Calculated properties

| compound | space group | system | observed | theory | remark | result |
|---|---|---|---|---|---|---|
| CuO7S2 | P-1, no. 2 | at 9 GPa | - | mBJ | - | maximum spin magnetic moment on a single atom 0.867 Bohr magnetons |
| BaLaO6RuSr | F-43m, no. 216 | - | - | HSE | not the ground state | maximum spin magnetic moment on a single atom 1.883 Bohr magnetons |
| Ba2FeO6Ta | P4/mmm, no. 123 | ordering with P4/mmm symmetry, 67% of pairs unlike | - | r²SCAN | not the ground state | maximum spin magnetic moment on a single atom 4.135 Bohr magnetons; relative energy taking the P4/mmm atomic ordering with 33% unlike-species pairs as zero -9.314 meV/atom |
| CoNb2O6 | C2/m | - | - | HSE | - | maximum spin magnetic moment on a single atom 2.698 Bohr magnetons |
| AgBiCuF8 | Cm, no. 8 | -0.75% uniaxial strain parallel to [100] | - | HSE | - | maximum spin magnetic moment on a single atom 0.810 Bohr magnetons |
| AlGdH6 | R-3m, no. 166 | - | - | HSE | - | maximum spin magnetic moment on a single atom 6.857 Bohr magnetons |
| fluorite NpO2 | - | - | - | r²SCAN | - | maximum spin magnetic moment on a single atom 2.694 Bohr magnetons |
| Al2Co3Se6 | R3, no. 146 | spin-parallel state | - | r²SCAN | - | maximum spin magnetic moment on a single atom 2.392 Bohr magnetons |
| MnNa2O8P2Pb | P-3m1, no. 164 | - | - | r²SCAN | - | maximum spin magnetic moment on a single atom 4.564 Bohr magnetons |
| F2Fe2O4Sr3 | I4/mmm, no. 139 | - | - | HSE | - | maximum spin magnetic moment on a single atom 3.713 Bohr magnetons |
| BaC2CoO6 | R-3m, no. 166 | AFM, alternating (10-11) planes | - | HSE12s | - | maximum spin magnetic moment on a single atom 2.759 Bohr magnetons |
| C2CrFeNa6O14Si2 | Pm, no. 6 | shear strain of +1.5% between the [010] and [100] directions | - | r2SCAN+rVV10 | not the ground state | maximum spin magnetic moment on a single atom 4.015 Bohr magnetons |
| Eu3HgSTe3 | R3m, no. 160 | (11-20) in-plane biaxial strain of +3% | - | HSE | - | maximum spin magnetic moment on a single atom 6.965 Bohr magnetons |
| F6SrV | R-3m, no. 166 | AFM, alternating (10-11) planes | - | r²SCAN | - | maximum spin magnetic moment on a single atom 0.961 Bohr magnetons |
| orthorhombic FeO3Yb | - | - | - | HSE | - | maximum spin magnetic moment on a single atom 3.964 Bohr magnetons |
| CdLa2MnO6 | R3, no. 146 | ordering with R3 symmetry, 71% of pairs unlike | - | HISS | - | maximum spin magnetic moment on a single atom 2.829 Bohr magnetons |
| K2UBr6 | Fm-3m | - | - | r²SCAN | - | maximum spin magnetic moment on a single atom 1.942 Bohr magnetons |
| NaMn3O6 | C2/m | - | - | LDA+U | - | maximum spin magnetic moment on a single atom 3.391 Bohr magnetons |
| FeO6Sb2Sr | R3, no. 146 | lattice parameters set to CaFeSb2O6 values | - | AK13 | - | maximum spin magnetic moment on a single atom 3.695 Bohr magnetons |
| Ge2MnSeTe2 | I4/mmm, no. 139 | - | - | r²SCAN | not the ground state | maximum spin magnetic moment on a single atom 4.633 Bohr magnetons |
| MnRbSb | P4/nmm, no. 129 | - | ordered moment 4.22 μB (for Mn, at 9.9 K, by neutron diffraction) | BEEF-vdW | - | maximum spin magnetic moment on a single atom 4.016 Bohr magnetons |
| Ag2Ce2O2STe | Imma, no. 74 | - | - | HSEsol | - | maximum spin magnetic moment on a single atom 0.958 Bohr magnetons |
| Cl6GeMn2 | C2/m, no. 12 | 90° spin spiral | - | HSE | - | maximum spin magnetic moment on a single atom 4.502 Bohr magnetons |
| Hf2Se4Te2V | Cm, no. 8 | - | - | HSE06+D3(BJ) | - | maximum spin magnetic moment on a single atom 1.846 Bohr magnetons |
| MnSe2Te2Zn3 | Cmm2, no. 35 | lattice parameters set to MnNi3Te2Se2 values | - | HSE | - | maximum spin magnetic moment on a single atom 4.306 Bohr magnetons |
| Cl4O2PuRb2 | C2/m, no. 12 | (001) in-plane biaxial strain of +2.4% | - | r2SCANh | - | maximum spin magnetic moment on a single atom 1.659 Bohr magnetons |
| CrPt5 | P4/mmm, no. 123 | (001) in-plane biaxial strain of +0.5% | - | PBEsol+SOC | doubtful: the run may have ended in a false, metastable or unconverged electronic or spin state | maximum spin magnetic moment on a single atom 0.200 Bohr magnetons; magnitude of the largest atomic orbital magnetic moment 0.005 Bohr magnetons |
| half-Heusler CoSbV | - | spin-parallel state | - | rVV10 | - | maximum spin magnetic moment on a single atom 1.045 Bohr magnetons |
| C3CrSiTi | P3m1, no. 156 | lattice parameters set to WTiSiC3 values | - | LAK | - | maximum spin magnetic moment on a single atom 2.373 Bohr magnetons |
| MnSe4Si | C2/m, no. 12 | (100) in-plane biaxial strain of -0.5% | - | HSE12s | - | maximum spin magnetic moment on a single atom 3.991 Bohr magnetons |
| CrGaIrRu | R3m, no. 160 | +1% uniaxial strain parallel to [1-100] | - | HSE | doubtful: the result may have an error that comes from the set-up or the analysis | maximum spin magnetic moment on a single atom 2.669 Bohr magnetons |
| DyCuOSe | P4/nmm | -0.75% biaxial strain in the (100) plane | - | HSE | - | maximum spin magnetic moment on a single atom 4.918 Bohr magnetons |